With HISS, we obtain for CsUZrTe<sub>5</sub> [Pmma, no. 51] a largest atomic spin magnetic moment of 2.070 μ_B.
With LAK, we obtain for FeBr3 [R-3] (at 2 GPa) a largest atomic spin magnetic moment of 3.921 μ_B. As measured, FeBr3 (R-3) at ambient pressure has an ordered moment of 4.9 μB (single crystal, for Fe, 4.8 K, single-crystal neutron diffraction).
Calculations on Sr<sub>2</sub>NiO<sub>2</sub>Br<sub>2</sub> [I4/mmm, no. 139] (spins alternating (101) planes) with HSE06+D3(BJ) yield a largest atomic spin magnetic moment of 0.037 μ_B.
With DFT-LDA, we obtain for K2UF6 [P-62m] a largest atomic spin magnetic moment of 1.840 μ_B.